Calculated properties

AgAu2PdPt2 [No. 38] | EAM (force field) | volume 15.8 Å^3/atom
BiSbTe3 [R3m] | PET-OMat-S+D3(BJ) (machine-learned potential) | volume 32.9 Å^3/atom
rhombohedral Al4C3 | GGA-PBE | volume 11.7 Å^3/atom [experimental value: volume = 11.42 Å³/atom (diffraction)]
Al2As4Ga3InN2 [No. 8] | SevenNet-0 (machine-learned potential) | volume 19.5 Å^3/atom
GeNi2Si [No. 26] | GGA-PBEsol | volume 12.5 Å^3/atom
ThCr2Si2-type BaP2Zn2 | PET-OMat-S (machine-learned potential) | volume 21.8 Å^3/atom [experimental value: volume = 21.37 Å³/atom (diffraction)]
Ag2As2S3Te3 [No. 8] | PET-OMat-S (machine-learned potential) | volume 30.4 Å^3/atom
CsSbO3 [Pm-3m] | r2SCAN meta-GGA | volume 14.1 Å^3/atom
C49 HfSi2 [No. 63] | PET-OMAD-S (machine-learned potential) | volume 15.9 Å^3/atom [experimental value: volume = 16.23 Å³/atom (diffraction)]
B2 OsZr | r2SCAN meta-GGA | volume 17.5 Å^3/atom [experimental value: volume = 17.37 Å³/atom (diffraction)]
AlGa3S6 [No. 146] | PET-OMat-S+D3(BJ) (machine-learned potential) | volume 17.8 Å^3/atom
BiI6Sb [No. 149] | MACE-MPA-0+D3(BJ) (machine-learned potential) | volume 41.6 Å^3/atom
AlGaInN6Sc3 [No. 8] | MACE-MPA-0 (machine-learned potential) | volume 10.9 Å^3/atom
GeO6Si2 [No. 21] | GGA-PBEsol | volume 14.7 Å^3/atom
ZnMn2Se4 [Fd-3m] | MACE-MPA-0 (machine-learned potential) | volume 21.8 Å^3/atom
HfO4Sn [No. 18] | r2SCAN meta-GGA | volume 12.0 Å^3/atom
PTa [No. 225] | DFT-LDA | volume 15.5 Å^3/atom
MoO9ReW [No. 10] | GGA-PBE | volume 15.2 Å^3/atom
CaCoFeMg9 [No. 187] | GGA-PBEsol | volume 20.9 Å^3/atom
Ge3SiSn4 [No. 8] | PET-OMat-S (machine-learned potential) | volume 29.4 Å^3/atom
In2SSe [No. 160] | PBE+D3(BJ) | volume 27.7 Å^3/atom
HfS3 [No. 11] | PET-OMAD-S+D3(BJ) (machine-learned potential) | volume 18.8 Å^3/atom
HfO4Ti [No. 88] | GGA-PBEsol | volume 10.4 Å^3/atom
anti-CdI2-type Ti2O [P-3m1] | GGA-PBE | volume 12.3 Å^3/atom